Computed values

compound & symmetry & measured & theory & result \\
\hline
1T-HfS2 & P-3m1 & band gap = 1.96 eV (n-type), density = 6.03 g/cm³ & HSE06+D3 & calculated direct gap E$_{g}$^dir 2.66 eV; bandgap calculated with spin–orbit coupling (SOC) 1.57 eV; density 6.32 g/cm3; E$_{hull}$ (compound itself excluded from the hull) -80 meV/atom \\
CsKPdC2 & P3m1 & - & hybrid DFT (HSE06) & calculated direct gap E$_{g}$^dir 2.48 eV; bandgap calculated with spin–orbit coupling (SOC) 2.40 eV \\
ordered Cd$_{0.2}$Zn$_{0.8}$S & R3m & Cd0.2Zn0.8S (alloy, F-43m): band gap = 3.25 eV (film, 190 nm, optical absorption) & hybrid DFT (HSE06) & calculated direct gap E$_{g}$^dir 2.72 eV \\
Tl2ReO3F3 & P3m1 & - & hybrid DFT (HSE06) & calculated direct gap E$_{g}$^dir 4.11 eV; bandgap calculated with spin–orbit coupling (SOC) 3.66 eV \\